| crystal | symmetry | case | method | remark | result | measured |
|---|---|---|---|---|---|---|
| GaTlO$_2$ | R32 | - | r²SCAN | - | volume 15.6 Å3/atom | - |
| SnNaP | R-3m | - | r²SCAN+rVV10 | - | density 4.05 g/cm^3; ΔE vs. competing phases 128 meV/atom; cohesive energy 2.98 eV atom⁻¹ | - |
| TiFeSi2 | Pbam | - | r²SCAN | - | maximum local magnetic moment 1.67 μ_B; magnetic polarization J 0.00 T; magnitude of the spin polarisation of the Fermi-level density of states 0.00 %; E(lowest non-FM order) − E(FM) -21 meV per magnetic atom | - |
| Zr$_2$KAsS$_2$ | P-3m1 | - | r²SCAN | - | volume 22.1 Å3/atom | - |
| Ta$_3$AuBi$_{12}$O$_{28}$ | P1 | - | HSE | - | formation energy -1.46 eV atom⁻¹ | - |
| CuHgBe2InTe5 | C2221 | - | HSE | - | computed direct band gap 1.51 eV; computed electronic band gap E$_g$ with SOC included 1.29 eV; density 6.18 g/cm^3; ΔE vs. competing phases 35 meV/atom | - |
| ScCuSi$_2$O$_6$ | C2/c | (110) slab | r²SCAN | - | ionisation energy 6.58 eV | - |
| TaTiSc$_4$C$_5$ | Cm | isolated O impurity | r²SCAN | - | solution energy of O on the C site -6.58 eV; enthalpy of solution of O substituting for C at the solubility limit 0.27 eV; change in supercell volume on replacing one carbon atom with oxygen -1.8 Å^3 | - |
| Pt$_2$Re$_2$WC$_2$ | P6$_3$/mmc | - | r²SCAN | - | volume 12.3 Å3/atom | - |
| Sc2O2Te | C2/c | - | G0W0@r²SCAN (with r²SCAN's spin-orbit coupling added) | - | computed direct bandgap E$_g$,dir (G0W0 with SOC) 2.94 eV; smallest vertical gap minus band gap by single-shot GW including spin-orbit effects 0.68 eV | - |
| InCuTeS | I2$_1$2$_1$2$_1$ | - | r²SCAN+rVV10 | - | K$_0$ 62 GPa | - |
| Ni5N | Cmmm | - | r²SCAN | the magnetic order is undecided | maximum local magnetic moment 0.88 μ_B; magnetic polarization J 0.00 T; magnitude of the spin polarisation of the Fermi-level density of states 0.00 %; E(lowest non-FM order) − E(FM) -1 meV per magnetic atom | - |
| ThCeO$_4$ | I4$_1$/amd | - | HSE | - | computed band-gap energy 3.60 eV | - |
| Li2SbF5 | Cm | - | r²SCAN (on a learned potential's structures, which DFT didn't relax again where its forces were small, with any size correction from that potential's own relaxations) | - | E$_m$(V_F) along the lowest-barrier path 0.58 eV | - |
| copper bismuthate | P4/ncc | - | r²SCAN+U | - | maximum local magnetic moment 0.65 μ_B; magnetic polarization J 0.00 T; E(lowest non-FM order) − E(FM) -7 meV per magnetic atom | ordered moment = 0.85 μB (for Cu, by neutron diffraction) |
| Nb$_2$ZrS$_7$ | P2$_1$/m | - | r²SCAN+rVV10 | the magnetic order is undecided | maximum local magnetic moment 0.42 μ_B; magnetic polarization J 0.09 T; magnitude of the spin polarisation of the Fermi-level density of states 59 %; E(lowest non-FM order) − E(FM) 0.0 meV per magnetic atom | - |